tetragonal LaOS (I4/mmm) by DFT-PBE → volume 20.8 Å³ per atom [experiment: LaOS (Cmce): volume 19.43 Å³/atom (diffraction)]
rhombohedral Mn4OSe3 (R3m) by DFT-r2SCAN → volume 22.8 Å³ per atom